Cr2Mo2Si2N7 (space group P-3m1) by r²SCAN → calculated E_gap 0.00 eV
δ-CsPbI3 (space group Pnma) by HSE → calculated E_gap 3.20 eV
LiPrS2 (space group I41/amd) by r²SCAN (remark: 4f levels left out) → calculated E_gap 2.29 eV
BeCuP (space group F-43m) by HSE → calculated E_gap 1.40 eV
CuZnFe4O8 (space group R3m) by r²SCAN → calculated E_gap 0.00 eV
CuNbS2 (space group P63mc) by GGA-PBE → calculated E_gap 0.00 eV
rhombohedral KIO3 by G0W0 with spin-orbit coupling → calculated E_gap 4.43 eV; vs measured: KIO3 (P1): optical gap 4.02 eV (single crystal, 298 K, optical absorption edge)
SbPO4 (space group P21/m) by HSE → calculated E_gap 5.46 eV
LuNa2SbTe4 (space group P2/m) by HSE → calculated E_gap 1.40 eV
KAgFe2Te4 (space group P2) by HSE → calculated E_gap 0.55 eV
Mn2CaBaO6 (space group C2221) by GGA-PBEsol → calculated E_gap 1.67 eV
InBaS2Br (space group C2221) by HSE → calculated E_gap 3.13 eV
Cu2GeTeI2 (space group P3m1) by HSE → calculated E_gap 1.56 eV
Sr2NiIrO6 (space group I4/m) by r²SCAN → calculated E_gap 0.85 eV
Ga2SrSe4 (space group Cc) by HSE → calculated E_gap 3.07 eV
LuCsO2 (space group R-3m) by HSE → calculated E_gap 3.79 eV
BiCuYb (space group P63mc) by HSE → calculated E_gap 0.00 eV
Ra2BaWO6 (space group Fm-3m) by HSE → calculated E_gap 4.08 eV
ZnAl2Se4 (space group Amm2) by DD-r²SCANH with spin-orbit coupling → calculated E_gap 2.59 eV; vs measured: ZnAl2Se4 (I-4): band gap 3.5 eV (single crystal, 298 K)
wolframite-type NbScO4 by r²SCAN → calculated E_gap 4.00 eV; vs measured: optical gap 4.8 eV (from a fit with excitons, not a Tauc plot, at room temperature, by diffuse reflectance, on a powder)
Ba3BeMn2O6 (space group C2) by HSE → calculated E_gap 2.82 eV
EuBrCl (space group P4/nmm) by r²SCAN+rVV10 → calculated E_gap 1.28 eV
Ca3Li2Sb4 (space group P21/c) by HSE → calculated E_gap 0.64 eV
Y2PO4F3 (space group P21/m) by HSE → calculated E_gap 7.53 eV